Simulation summary

Compound, Space group, System, Theory, Remark, Result, experiment
magnesite (MgCO3), "R-3c, No. 167", -, PET-OMAD-S (machine-learned potential), -, mean atomic volume 9.3 Å3/atom, volume 9.31 Å³/atom (diffraction)
tetragonal MnV2, "I4/mmm, No. 139", -, MS-B86bl, -, average DOS within approximately ±0.2 eV of the Fermi level 0.487 states/eV per atom; mean Fermi velocity ⟨v_F⟩ 4.974 10⁵ m/s, -
trigonal Fe3LaSr2O9, "P-3m1, No. 164", -, r²SCAN, -, magnetic moment per atom 0.80 μB per atom, -
HfPtAl, P63/mmc, -, r2SCAN+SOC, -, formation energy from the elements -0.99 eV/atom, -
monoclinic BiVO5, "C2/c, No. 15", -, HISS, -, softest optical mode frequency at q = 0 (negative if unstable) 33.27 cm-1, -
BSi2As, I-42d, "+1.5% biaxial strain in the (001) plane, other dimensions held", PBEsol, -, softest optical mode frequency at q = 0 (negative if unstable) 144.6 cm-1, -
Ir2CuPt, Fm-3m, -, r²SCAN, -, softest optical mode frequency at q = 0 (negative if unstable) 60.23 cm-1, -
monoclinic NiCo2Ru2, "P2/m, No. 10", -, PBEsol, -, magnetic moment per atom 0.74 μB per atom, -
tetragonal Ru2VZr, "P4/mmm, No. 123", -, HSE06, -, magnetic moment per atom 0.30 μB per atom, -
tetragonal Rh3WMg2, "P4/mmm, No. 123", -, PBEsol, -, softest optical mode frequency at q = 0 (negative if unstable) 92.41 cm-1, -
orthorhombic NaRbH2I4, "I222, No. 23", -, MACE-MPA-0 (machine-learned potential), -, arithmetic mean of the Voigt and Reuss shear moduli 2.50 GPa; Young's modulus (Voigt–Reuss–Hill average) 6.80 GPa; Poisson's ratio from the Hill-averaged bulk and shear moduli 0.358; longitudinal wave velocity of the polycrystalline aggregate 1.810 km/s; polycrystalline transverse sound velocity 0.852 km/s; Debye characteristic temperature from elastic data 85.52 K, -
monoclinic YLaRbKTeS3, "Pm, No. 6", -, HSE06, -, formation energy from the elements -1.96 eV/atom, -
monoclinic WTaB2, "C2, No. 5", -, PBEsol, -, mean atomic volume 10.7 Å3/atom, -
orthorhombic AlGa2BP4, "Amm2, No. 38", uniaxial strain ε = -3% along [010], r²SCAN, without LO-TO splitting, maximum zone-center phonon frequency (no LO-TO splitting) 641 cm-1, -
orthorhombic GaZn2AuSr, "Imm2, No. 44", fixed SrCuZn2Ga cell, r²SCAN, -, average nearest-neighbor distance 2.662 Å; avg. NN distance at the Au site (5 neighbors) 2.574 Å, -
Li2O, Fm-3m, +4.5% uniaxial strain along [111], PBEsol, -, harmonic mean of the directional hole effective masses 1.382 m_0; elastic strain energy 5.767 meV per atom; applied uniaxial stress (σ > 0 for tension) 5.402 GPa, -
monoclinic AlLu3C2F4, "Cm, No. 8", fixed Lu3ScC2F4 cell, LC-ωPBE, -, calculated lowest direct band-gap energy E_dir 7.459 eV, -
cubic Lu2ZnO4, "Fd-3m, No. 227", -, PBEsol, without LO-TO splitting, maximum zone-center phonon frequency (no LO-TO splitting) 575 cm-1, -
K2Li4PSb, Pmm2, -, HISS, -, polycrystalline transverse sound velocity 2.429 km/s; Debye characteristic temperature from elastic data 275.8 K, -
tetragonal ZnP2, "I4_122, No. 98", -, DD-r2SCANH, -, calculated electronic band gap 1.63 eV, "ZnP2 (β, monoclinic): band gap 1.6 eV (single crystal, exciton series limit, exciton absorption series)"
orthorhombic IrAgNiCo, "Pmm2, No. 25", -, r2SCAN+rVV10, -, mean atomic volume 13.4 Å3/atom, -
LT-PtTiGe, -, "+3% equibiaxial strain in (110), other strain components zero", MACE-MPA-0 (machine-learned potential), -, elastic strain energy 33.69 meV per atom; mean in-plane stress σ_∥ (positive = tensile) 9.262 GPa, -
tetragonal AlMo2, "I4/mmm, No. 139", -, TPSS, -, average DOS within approximately ±0.2 eV of the Fermi level 0.841 states/eV per atom; mean Fermi velocity ⟨v_F⟩ 3.266 10⁵ m/s, -
MgZn3S4, P3m1, -, PBEsol, -, softest optical mode frequency at q = 0 (negative if unstable) 50.63 cm-1; isotropic average of the lattice thermal conductivity tensor at 300 K 17.91 W/(m·K); lattice contribution to the thermal conductivity normal to the c axis at 300 K 20.26 W/(m·K); lattice thermal conductivity κ_L along c at 300 K 13.19 W/(m·K); mean κ_lat of the monoisotopic crystal at T = 300 K 18.80 W/(m·K), -
WMoIrPt, Pmmm, -, r²SCAN, -, crystal density 18.41 g/cm^3; average nearest-neighbor distance 2.734 Å; unit cell dimension a 3.859 Å; lattice parameter b 3.874 Å; c 4.025 Å; avg. NN distance at the Ir site (12 neighbors) 2.772 Å, -
trigonal Sn2HfS3Se3, "P3m1, No. 156", -, PET-OMAD-S+D3(BJ) (machine-learned potential), -, softest optical mode frequency at q = 0 (negative if unstable) 26.27 cm-1, -
Li2InGaSe4, I-4, at 8 GPa, r²SCAN, -, unit cell dimension a 5.576 Å; c 10.94 Å; crystal density 5.021 g/cm^3; average nearest-neighbor distance 2.375 Å; avg. NN distance at the Se site (4 neighbors) 2.402 Å, -
tetragonal CuCaN, "P4_2/mmc, No. 131", -, PBEsol+SOC, -, calculated electronic band gap 0.27 eV, -
rhombohedral TiF, "R-3m, No. 166", -1% (0001) biaxial strain, rVV10, -, mean atomic volume 13.2 Å3/atom, -
tetragonal ordered Mg0.25Hg0.75Te, "P-4m2, No. 115", -, r²SCAN, -, mean atomic volume 35.0 Å3/atom, -
tetragonal TiCa2O4, "I4/mmm, No. 139", -, M06-SX, -, calculated lowest direct band-gap energy E_dir 4.335 eV, -
tetragonal Ta2SiP3, "P-4m2, No. 115", -, r²SCAN, -, ρλ along the c-axis 63.36 10⁻¹⁶ Ω m², -